DFT results

When Cs2SnCl6 (vacancy-ordered double perovskite, Fm-3m) at ambient pressure is measured, the highest zone-centre phonon is 308 cm⁻¹ (powder, Raman spectroscopy). With DFT (PBEsol), we obtain for vacancy-ordered double perovskite Cs2SnCl6 (Fm-3m) (at 4.5 GPa) (remark: without LO-TO splitting) a top optical phonon of 318 cm-1.
With EAM (force field), we obtain for orthorhombic TaW2Mo (Pmmm) a volume of 16.3 Å³/atom.
Calculations on GaAlP2 (P-4m2) (-2% biaxial strain in the (001) plane) with DFT (PBEsol) (remark: doubtful) yield a strain normal to the (001) plane of 1.901 %.
Measurements on GaP (F-43m) find a C44 of 70.5 GPa (cubic, single crystal), a Poisson's ratio of 0.31 (single crystal), a Vickers hardness of 940 kgf/mm² (sphalerite, 50 g load, square pyramid), a longitudinal speed of sound of 6.33 km/s, a transverse speed of sound of 3.75 km/s and a Debye temperature of 446 K (sphalerite). With DFT (PBEsol), we obtain for zinc-blende GaP (F-43m) an elastic constant C44 of 67.30 GPa, a Poisson's ratio (Hill average) of 0.241, a Vickers hardness (empirical estimate) of 8.004 GPa, a longitudinal speed of sound in a polycrystal of 6.115 km/s, a transverse speed of sound in a polycrystal of 3.571 km/s and an elastic Debye temperature of 433.6 K.
With DFT (PBEsol), we obtain for tetragonal ZrIn (P4/nmm) a density of states within about 0.2 eV of the Fermi level of 1.248 states/eV per atom, a mean Fermi velocity of 3.182 10⁵ m/s, a Drude plasma energy (mean over directions) of 4.716 eV, a Drude plasma energy (in the basal plane) of 5.061 eV, a Drude plasma energy (along c) of 3.934 eV and a resistivity times mean free path, ρλ (mean over directions) of 9.036 10⁻¹⁶ Ω m².
With PBE+D3(BJ), we obtain for antifluorite Na2O (15 GPa) (remark: doubtful) a hole mass (harmonic mean over directions) of 6.117 m_e.
When SiC (3C, F-43m) is measured, the formation enthalpy is -62.7 kJ/mol (298 K). With r2SCAN meta-GGA, we obtain for rock-salt SiC (Fm-3m) (remark: doubtful) an energy of formation of 0.47 eV/atom.
Experimentally, InP (F-43m) has a band gap of 1.41 eV (zincblende, 0 K). Calculations on InP with r2SCAN meta-GGA yield a computed band gap of 1.03 eV.
With DFT (PBEsol), we obtain for Ta3Sb (Pm-3n) a phonon-limited resistivity at 300 K of 55.7 μΩ cm.
Calculations on tetragonal MgZn2O3 (I4/mmm) with SevenNet-0 (machine-learned potential) yield a volume of 10.0 Å³/atom.
Calculations on tetragonal GaCu2 (I4/mmm) with DFT (PBE) yield a density of states within about 0.2 eV of the Fermi level of 0.268 states/eV per atom and a mean Fermi velocity of 10.53 10⁵ m/s.
As measured, unstrained AlSb (F-43m) has a band gap of 1.6 eV. With GLLB-SC, we obtain for AlSb (under biaxial strain of +1.5% in the (001) plane) a computed band gap of 1.75 eV.
Calculations on tetragonal TiSnS4 (I-4) (same cell size and shape as ZrSnS4) with DFT (PBEsol) yield a mean distance to the nearest neighbour of 2.296 Å and a mean distance from the Ti site to its 4 nearest neighbours of 2.271 Å.
Calculations on ScGaN2 (P3m1) (-1% biaxial strain in the (0001) plane) with r2SCAN meta-GGA yield a mean electron mass of 0.23 m_e.
Calculations on tetragonal VTaNbC3 (I4mm) with PET-OMAD-S (machine-learned potential) yield a lowest optical phonon at the zone centre (negative if imaginary) of 136.1 cm⁻¹.
With PET-OMAD-S (machine-learned potential), we obtain for HfNbC2 (P4/nmm) (2 + 2 superlattice) an energy of formation of -0.84 eV/atom.
Calculations on rock-salt BaSe (Fm-3m) (-0.5% [110] uniaxial strain) with PET-MAD-S 1.6 (machine-learned potential) yield a mean lattice thermal conductivity at 300 K of 9.136 W/(m K) and a mean lattice thermal conductivity at 300 K with a single isotope of each element of 9.393 W/(m K).
Measurements on SiO2 (P42/mnm) find an optical gap of 8.75 eV (single crystal, 290 K, optical absorption threshold). With DFT (PBE), we obtain for α-quartz SiO2 (P3121) a computed smallest direct gap of 6.141 eV.
With r2SCAN meta-GGA, we obtain for rhombohedral InBP2 (R-3m) a resistivity times mean free path, ρλ (in the basal plane) of 8.485 10⁻¹⁶ Ω m².
With PET-OMAD-S (machine-learned potential), we obtain for YCo2Si2 (I4/mmm) (remark: without LO-TO splitting) a top optical phonon of 415 cm-1.
With DFT (PBEsol), we obtain for NaCl-type YSe an energy of formation of -1.85 eV/atom.
When CdF2 (Fm-3m) at ambient pressure is measured, the volume is 13.03 Å³/atom (diffraction). Calculations on fluorite CdF2 (Fm-3m) (2.5 GPa) with DFT (PBEsol) yield a volume of 12.8 Å³/atom.
Experiment gives KF (Fm-3m) at ambient pressure a band gap of 11.0 eV. With rSCAN, we obtain for rock-salt KF (6 GPa) a computed smallest direct gap of 7.646 eV.
With DFT (PBEsol), we obtain for orthorhombic Na2LiF3 (Immm) a density of 2.763 g/cm³, a mean distance to the nearest neighbour of 2.157 Å, a lattice constant a of 3.106 Å, a lattice constant b of 4.510 Å, a lattice constant c of 9.431 Å and a mean distance from Li to its 6 nearest neighbours of 2.152 Å.
With DFT (PBEsol), we obtain for ZnAl2S4 (Fd-3m) (remark: without LO-TO splitting) a top optical phonon of 443 cm-1.
Experimentally, CuScO2 (R-3m) has an optical gap of 3.88 eV (3-layer polytype, powder, UV-vis absorption spectra). With DFT (PBEsol), we obtain for delafossite CuScO2 (R-3m) a computed smallest direct gap of 2.165 eV.
With EAM (force field), we obtain for Mo3Ag (Pm-3m) a lowest optical phonon at the zone centre (negative if imaginary) of 130.8 cm⁻¹.
Calculations on half-Heusler MgNiSb with r2SCAN meta-GGA (remark: doubtful: it includes the strain energy of another functional's geometry) yield an energy of formation of -0.45 eV/atom.
With SevenNet-0 (machine-learned potential), we obtain for TaIrNiAl (P4mm) (remark: doubtful: it relaxed to a cell whose proportions differ from the given one's by over 8%) a volume of 14.1 Å³/atom.
With DFT (PBEsol), we obtain for rhombohedral LaAlO3 (R-3c) (2 GPa) a change in volume of -0.989 %.
Calculations on epsilon-TaN (P-62m) (sheared by +4.5% between the [11-20] and [1-100] axes) with DFT (PBEsol) yield an electron-phonon coupling constant λ of 0.117 and an electrons' mean free path at 300 K of 31.28 nm.
With DFT (PBE), we obtain for MgZnO2 (P-4m2) (-0.8% biaxial strain in the (100) plane) a hole mass (harmonic mean over directions) of 0.818 m_e, an energy relative to the unstrained cell of 1.164 meV/atom and a mean in-plane stress, positive in tension of -1.693 GPa.